First-principles data

At the PET-OMat-S (machine-learned potential) level, CdMg5Te6 [P3m1] shows a c44 of 7.70 GPa, a ν (Hill average) of 0.366, an aggregate compressional wave velocity VP of 3.329 km/s, a vt (polycrystal) of 1.531 km/s and a Debye temperature from elastic constants of 157.2 K.
According to r²SCAN, ordered Sc4CNSe1.5S0.5 [C2/m] has a mean atomic volume of 15.6 A^3/atom.
At the PBEsol level, TaCr3S8 [R-3m] (parallel magnetic moments) shows a mean atomic volume of 17.5 A^3/atom.
According to PBEsol+DMFT, IrRhGe4 [P4/mmm] has a maximum dynamically screened moment of a d shell in the paramagnetic state of 0.012 μ_B, a largest instantaneous d-electron local moment of 1.147 μ_B and a m*/m_band of 1.012.
According to LDA (VWN), bcc Fe [Im-3m] (biaxially strained by +2% in the (110) plane) has a N(E) within ~0.2 eV of EF of 0.991 states/eV per atom, a Fermi velocity averaged over the Fermi surface of 4.056 10⁵ m/s, a spin polarization near the Fermi level of 41.79 % and a maximum spin magnetic moment on a single atom of 2.120 μ_B. In the lab, unstrained Fe (Im-3m) shows an ordered moment of 2.2 μB (for Fe, polarized neutron diffraction).
At the HSEsol level, a two-dimensional (2D) nanosheet of ordered Sn0.5Si0.5SSe shows an electron affinity χ of 5.43 eV.
According to MACE-MPA-0 (machine-learned potential), Ir5Ni2Ge4 [P3m1] has a mean atomic volume of 14.7 A^3/atom.
At the r²SCAN level, U2NBiTe2 [P-4m2] shows a N(E) within ~0.2 eV of EF of 0.826 states/eV per atom, a spin polarization near the Fermi level of 73.91 % and a maximum spin magnetic moment on a single atom of 2.619 μ_B.
At the PBEsol level, CrFe2Te4 [C2/m] shows a N(E) within ~0.2 eV of EF of 0.568 states/eV per atom, a spin polarization near the Fermi level of 37.87 % and a maximum spin magnetic moment on a single atom of 2.206 μ_B.
According to PBEsol, CsGeTaS5 [P-1] has a harmonic average of the effective mass of holes over crystal directions of 0.808 m_0.
According to SevenNet-0+D3(BJ) (machine-learned potential), Ba2CaSe3 [P-3m1] has a c44 of 28.42 GPa, a ν (Hill average) of 0.296, an aggregate compressional wave velocity VP of 3.808 km/s, a vt (polycrystal) of 2.051 km/s and a Debye temperature from elastic constants of 214.7 K.
According to PBEsol, SmMnGe [P4/nmm] has a ρ of 8.023 g/cm3, a mean nearest-neighbour distance of 2.635 Å, an a of 3.951 Å, a unit-cell parameter c of 7.368 Å and an average nearest-neighbor distance at the 4-coordinate Ge site of 2.452 Å. Experiment gives it a = 4.134 Å (powder diffraction).